Computed values

According to RPA@r2SCAN, cubic RbAgCu₂H₄ (rubidium silver copper hydride) (space group F4̄3m) has a formation energy of 0.27 eV per atom.
At the DFT (PBEsol) level, tetragonal Ti₄NbN₄ (titanium niobium nitride) (space group I4/m) shows a formation energy of -1.72 eV per atom.
According to r2SCAN meta-GGA, NpNi2 (space group R-3m) (+1% uniaxial strain along [0001]) has a density of states within about 0.4 eV of the Fermi level of 1.140 states/eV per atom, an energy relative to the unstrained cell of 0.828 meV/atom and a uniaxial stress, positive in tension of 1.821 GPa.
At the r2SCAN meta-GGA level, tetragonal CoIn₃ intermetallic (space group P4₂/mnm) (uniaxial strain ε = +2.25% along [110]) (remark: doubtful: the average over energy may be far from the value at the Fermi level itself, and can even change the other way) shows a density of states within about 0.4 eV of the Fermi level of 0.422 states/eV per atom.
At the PBEsol+DMFT level, rhombohedral GeNiO₃ (space group R3̄) (same cell size and shape as NiTiO₃) shows a largest lasting moment of a d shell in the paramagnet of 1.897 μB and a largest instantaneous moment of a d shell of 1.925 μB.
At the r2SCAN meta-GGA level, Cs2AuBi (space group Cmcm) (+1.5% biaxial strain in the (100) plane) shows a hole mass (harmonic mean over directions) of 1.315 m_e, an energy relative to the unstrained cell of 1.754 meV/atom and a mean in-plane stress, positive in tension of 0.445 GPa.
At the DFT (PBEsol) level, orthorhombic ScNb₂In₃ intermetallic (space group Cmmm) shows a density of states within about 0.2 eV of the Fermi level of 0.530 states/eV per atom.
At the optB86b-vdW level, hexagonal Nb₂VC (niobium vanadium carbide) (space group P6₃/mmc) shows a density of states within about 0.2 eV of the Fermi level of 0.929 states/eV per atom, a spin polarisation near the Fermi level of 9.04 % and a largest spin moment on one atom of 1.336 μB.
According to DFT (PBEsol), rhombohedral HgMg₃STe₃ (space group R3m) has a volume of 30.8 Å³ per atom.
According to DFT-LDA, CdO (space group Fm-3m) (on the lattice of CaO) has a bulk modulus of 124 GPa. Experiment gives CdO (Fm-3m) a bulk modulus of 147 GPa (powder, high-pressure X-ray diffraction).
According to r2SCAN meta-GGA, orthorhombic Sr₄Hg₃Ga intermetallic (space group Pmm2) has a bulk modulus of 29 GPa.
At the DFT (PBEsol) level, orthorhombic AgCrF₅ (silver chromium fluoride) (space group Immm) (ferromagnetic configuration) shows a net magnetic moment of 0.29 μB per atom.